Simulation summary

Task: estimate the PBEsol result for CdCu2SiSe4 in I-42m.
Answer: computed band gap 0.34 eV

Q: What does DD-RSH-CAM give for sulfur trioxide in P21/c (+0.75% (001) biaxial strain)?
A: The computed band gap is 10.89 eV.

Task: estimate the HSE06 result for Tl4H3F in I4/mmm (lattice fixed to that of K4H3F).
Answer: computed band gap 0.00 eV

Q: What does PBEsol+DMFT give for L12-ordered CoPt3 (shear strain of +2.4% between the [110] and [001] directions)?
A: The computed band gap is 0.00 eV.

Task: estimate the HSE06 result for SrMgPdGe2 in I-4m2 (+1.5% shear strain between [100] and [001]).
Answer: computed band gap 0.00 eV

Q: What does HSE06 give for Ta2V3 in Fmmm (at 8 GPa)?
A: The computed band gap is 0.00 eV.

Task: estimate the HSE06 result for Al5BN6 in P31m (+3% uniaxial strain along [0001], other dimensions held).
Answer: computed band gap 5.78 eV

Task: estimate the HSEsol+SOC result for Ti5Ni3 in P4/mmm.
Answer: computed band gap 0.00 eV

Q: What does HSE12s give for yttrium orthovanadate in P2/c?
A: The computed band gap is 4.10 eV.
In the lab, YVO4 (I41/amd) shows an optical gap of 3.78 eV (at an unstated temperature, by optical absorption, on a single crystal).

Task: estimate the PBEsol result for GePdNi2Si2 in P4mm.
Answer: computed band gap 0.00 eV

Q: What does r2SCAN give for WRu2Ir in Cmcm?
A: The computed band gap is 0.00 eV.

Task: estimate the WC result for Mg2RuGa in Imm2.
Answer: computed band gap 0.00 eV